Ba2CrNbS4O2 [I4/mmm]
functional: HISS
remark: not the ground state; doubtful: the cell and its end members may not have kept one structure
mixing enthalpy with respect to Fm-3m Ba2CrNbO6 and Fm-3m Ba2CrNbS6: 45.81 meV/atom

Po3Se4S2 [P1]
functional: PET-MAD-S 1.6+D3(BJ) (machine-learned potential)
formation energy from the elements: -0.03 eV per atom

ScZrNi2 [Cmmm]
functional: LDA
DOS near EF (about ±0.4 eV): 0.951 states/eV per atom

ordered TaGe0.5Si1.5 [Amm2]
functional: MS-PBEl
DOS near EF (about ±0.2 eV): 0.274 states/eV per atom

HfTaAlC [P-6m2]
functional: SCAN+rVV10
computed band gap: 0.00 eV

R-Nb2O5 [C2/m], ε_[010] = +1%, uniaxial
functional: r²SCAN
remark: without LO-TO splitting
top zone-centre optical mode: 823 cm⁻¹
experimental value: unstrained Nb2O5 (N, C2/m): highest zone-centre phonon = 995 cm⁻¹ (298 K)

SrTeF6 [C2/m]
functional: PBEsol
bulk modulus: 15 GPa

K2HgSnSe4 [I-42m], -3% biaxial strain in the (001) plane
functional: r²SCAN
volume: 27.6 A^3/atom
experimental value: unstrained K2HgSnSe4 (I-42m): volume = 28.27 Å³/atom (diffraction)

KBaTa2O6 [Fm-3m]
functional: LDA
remark: doubtful: it includes the strain energy of another functional's geometry
formation energy from the elements: -3.22 eV per atom

MoFe2InN [P4/mmm]
functional: mBEEF
DOS near EF (about ±0.2 eV): 0.490 states/eV per atom
degree of spin polarisation around EF: -81.86 %
maximum atom-resolved spin moment: 2.323 μ_B

Nb5Ga [P2/m]
functional: r²SCAN+D3(BJ)
volume: 17.2 A^3/atom

MgYScCo2 [I-4m2]
functional: r²SCAN
computed band gap: 0.00 eV

Li2CO3 [P63/mcm]
functional: PBEsol
remark: without LO-TO splitting
top zone-centre optical mode: 1412 cm⁻¹
experimental value: Li2CO3 (C2/c): highest zone-centre phonon = 1468 cm⁻¹ (powder, ATR infrared spectroscopy)

MoCu2Au2 [P-3m1], in the unit cell of MoPd2Au2
functional: HSE06
remark: without LO-TO splitting
top zone-centre optical mode: 206 cm⁻¹

RhAl [P2/m]
functional: rev-vdW-DF2
volume: 13.9 A^3/atom

cubic BaZrO3, ε_[001] = -2%, uniaxial
functional: PET-MAD-S 1.6+D3(BJ) (machine-learned potential)
energy relative to the unstrained structure: 5.801 meV/atom
uniaxial stress (+ tensile, − compressive): -6.489 GPa

AuCuAl2Se4 [I-4], shear strain of +2.25% between the [100] and [001] directions
functional: PBEsol
energy relative to the unstrained structure: 0.896 meV/atom
shear stress: 0.579 GPa

LiAgAl2Te3Se [Cm]
functional: PBEsol
remark: doubtful
total (electronic + ionic) dielectric constant: 9.4

ScAsSe3 [P21/m]
functional: HSE06
computed band gap: 1.31 eV

ordered ZnS0.5Se0.5 [P-4m2]
functional: LDA
volume: 20.5 A^3/atom

PbMg4TeS2Se2 [Cm]
functional: PBEsol
average distance d_avg from S to the 6 nearest atoms: 2.745 Å
average distance d_avg from Te to the 6 nearest atoms: 3.002 Å

Sr2HgO2Cl2 [C2/m]
functional: r²SCAN
cell length b: 3.974 Å
cell length c: 7.666 Å
mass density: 5.140 g/cm³
mean nearest-neighbor separation: 2.436 Å
conventional-cell β: 121.6 °

Nb6CN5 [P-31m]
functional: r²SCAN
volume: 10.7 A^3/atom

wurtzite-stannite MgCu2SiS4, (010) in-plane biaxial strain of -3.6%, no out-of-plane cell relaxation
functional: SCAN+rVV10
computed minimum direct band gap: 2.509 eV
experimental value: unstrained MgCu2SiS4 (orthorhombic, Pmn21): band gap = 3.2 eV